Calculated properties

Formula & Symmetry & Case & Method & Remark & Volume per atom [Å³/atom] & measured \\
\hline
hexagonal Cu₈Gd₃Pb₄ & No. 186 & - & PBE+U & - & 19.6 & - \\
orthorhombic O₆Sn₅Zn & No. 25 & +1% uniaxial strain along [010] & PET-OMat-S+D3(BJ) (machine-learned potential) & - & 17.2 & - \\
orthorhombic HfNiSi₂ & No. 31 & +1% biaxial strain in the (001) plane & GGA-PBEsol & - & 14.0 & - \\
monoclinic Ge₂PdPt₂Si₂V & No. 6 & - & MACE-MPA-0 (machine-learned potential) & - & 15.6 & - \\
La4VAl15 & R-3m & - & GGA-PBE & - & 20.7 & - \\
rhombohedral La₃O₆Y & No. 148 & -3% biaxial strain in the (0001) plane & GGA-PBE & - & 17.2 & - \\
tetragonal Hf₂N₅NbZr₂ & No. 139 & -1% biaxial strain in the (110) plane & PET-OMat-S (machine-learned potential) & - & 11.6 & - \\
orthorhombic Ge₂Si₂TaTi & No. 22 & - & AM05 & - & 14.8 & - \\
tetragonal In₂MnSr & No. 139 & - & GGA-PBE & not the ground state & 27.7 & - \\
orthorhombic Al₃CoCuNi & No. 63 & - & SevenNet-0 (machine-learned potential) & doubtful: it relaxed to a cell whose proportions differ from the given one's by over 8% & 12.4 & - \\
Cu5NiSn2 & Amm2 & -3% biaxial strain in the (010) plane & GGA-PBEsol & - & 13.4 & - \\
orthorhombic O₈Si₃Ti & No. 21 & - & SevenNet-l3i5 (machine-learned potential) & - & 9.5 & - \\
monoclinic Al₂NiPt & No. 4 & - & SCAN & - & 13.1 & - \\
Ruddlesden-Popper O₄Sr₂Zr & No. 139 & -2.4% uniaxial strain along [001] & PET-OMAD-S (machine-learned potential) & - & 15.0 & - \\
rhombohedral Al₂BLaO₆ & No. 155 & - & PET-OMAD-S (machine-learned potential) & - & 10.2 & - \\
Mg2SbI & P-6m2 & at 0.5 GPa & GGA-PBE & - & 29.4 & - \\
Ge2SSe & R-3m & - & LDA & - & 20.4 & - \\
trigonal HfN₃VZr & No. 156 & - & r²SCAN & doubtful & 10.8 & - \\
trigonal F₆Rb₂Re & No. 164 & - & SevenNet-0 (machine-learned potential) & - & 17.7 & - \\
cubic Br₃CsSn & - & - & r²SCAN & - & 39.9 & - \\
monoclinic AsFe₂Ga & No. 4 & -1% biaxial strain in the (001) plane & LDA & - & 11.7 & - \\
trigonal Br₂ClCuLi₂ & No. 156 & - & LDA & - & 17.6 & - \\
rhombohedral MgO₃Si & No. 155 & - & rigid-ion Morse (force field) & - & 9.1 & MgO3Si (Pbca): volume = 10.42 Å³/atom (diffraction) \\
tetragonal HgTe₂Zn & No. 115 & -1.5% biaxial strain in the (110) plane & PET-OMat-S (machine-learned potential) & - & 32.6 & - \\
hexagonal Co₆MoSi₆ & No. 191 & - & GGA-PBEsol & - & 11.3 & - \\
antiperovskite Ca₃NSb & - & - & GGA-PBE & - & 23.3 & volume = 22.87 Å³/atom (diffraction) \\
FePdAs2Se2 & P21 & at 2.5 GPa & PET-OMAD-S (machine-learned potential) & - & 16.4 & - \\
hexagonal C₂HfSi & No. 186 & at 5 GPa & PET-OMAD-S (machine-learned potential) & - & 12.7 & - \\
Mo4S3Se5 & P3m1 & P3m1 order with 25% unlike pairs & PET-MAD-S 1.6+D3(BJ) (machine-learned potential) & - & 19.5 & - \\
B2 MnPd & No. 221 & - & r²SCAN & not the ground state & 15.0 & volume = 15.63 Å³/atom (diffraction) \\
tetragonal Hg₄MgS₅ & No. 82 & -3% uniaxial strain along [110] & PET-MAD-S 1.6+D3(BJ) (machine-learned potential) & - & 24.9 & - \\
orthorhombic HgLa₂PbSi₂ & No. 44 & -0.75% uniaxial strain along [100] & GGA-PBEsol & - & 25.2 & - \\